Calculated properties

Q: What does r²SCAN give for CdMoTeO6 [P-421m]?
A: The K0 is 57 GPa.

Task: estimate the r²SCAN result for HfZr12Al3 [P4/mmm].
Answer: ΔEf -0.20 eV/atom

Q: What does HSE06 give for Sr3Ga3N5 [C2/c]?
A: The computed minimum direct energy gap is 2.45 eV.

Task: estimate the r²SCAN result for K3V3O8(0001) [P-3m1] (remark: may be polar).
Answer: E_surf 0.55 J/m^2

Q: What does Boltzmann equation in r2SCAN give for SrGe2O5 [Cmce]?
A: The relative coherence contribution to the lattice thermal conductivity at 300 K (BTE, r2SCAN) is 15.22 %, the κph anisotropy ratio (max/min, 300 K, r2SCAN-BTE) is 2.77, the lattice thermal conductivity along the least conductive direction at 300 K (r2SCAN) is 1.71 W/m-K, the ⟨Γ/ω⟩ (phonon BTE, r2SCAN, 300 K) is 2.65 % and the average κL at 300 K (BTE, r2SCAN) is 3.07 W/m-K.

Q: What does r²SCAN give for Y4IrTe [Pnma]?
A: The K0 is 64 GPa.

Q: What does r²SCAN give for cadmium thiogallate (CdGa2S4)?
A: The atomic volume is 22.8 Å3/atom.
As measured, it has a volume of 22.37 Å³/atom (diffraction).

Task: estimate the r2SCAN+rVV10 result for Cu2CdSnSeS3 [Cm].
Answer: phonon thermal conductivity κph in the direction where it is highest, from the Boltzmann equation with r2SCAN at 300 K 5.84 W/m-K

Task: estimate the r²SCAN result for Pr4Re6O19 [I23].
Answer: ΔEf -2.42 eV/atom

Task: estimate the r²SCAN result for KBrO3 [R3m].
Answer: ΔEf -0.67 eV/atom
As measured, it has a formation enthalpy of -360.2 kJ/mol (298 K).

Q: What does r²SCAN give for Zr3Ni4As4 [Immm]?
A: The calculated density is 8.05 g/cm^3, the energy relative to the most stable decomposition products is 67 meV per atom, the crystal binding energy relative to isolated atoms is 5.11 eV/atom and the density of states at the Fermi level is 0.41 per eV per atom.

Task: estimate the r²SCAN result for Mn3Co20B6 [Fm-3m].
Answer: TDDFT absorption depth at 30.4 nm 18.5 nm, TDDFT absorption depth at 58.4 nm 6.4 nm, TD-DFT reflectivity R at λ = 30.4 nm 1.05 % and TD-DFT reflectivity R at λ = 58.4 nm 20.2 %

Q: What does Boltzmann equation in PBEsol give for Ag2In2Te3Se [C2] (temperature: 300) (remark: without scattering by electrons)?
A: The directionally averaged lattice thermal conductivity κl at 300 K from the phonon BTE with PBEsol force constants is 1.92 W/m-K, the phonon thermal conductivity κph in the direction where it is lowest, from the Boltzmann equation with the PBEsol functional at 300 K is 1.79 W/m-K and the lattice thermal conductivity anisotropy κ_max/κ_min at 300 K (PBEsol, BTE) is 1.11.

Task: estimate the PBEsol result for FeNi7 [Fm-3m].
Answer: average phonon-limited current spin polarization 87 %, maximum current spin polarization in any direction (electron–phonon scattering only) 87 %, magnitude of the average transport spin polarization (electron–phonon scattering only) 87 % and electron-phonon resistivity at 300 K along the direction of highest conductivity 2.03 μΩ·cm

Q: What does Boltzmann equation in the hybrid HSE06 give for Cs4IrO4 [C2/m]?
A: The relative coherence contribution to the lattice thermal conductivity at 300 K (BTE, HSE06) is 20.00 % and the mean frequency-normalised phonon linewidth at 300 K from HSE06 Boltzmann transport is 6.30 %.

Q: What does r²SCAN give for MgZn7Se8 [C2]?
A: The atomic volume is 23.1 Å3/atom.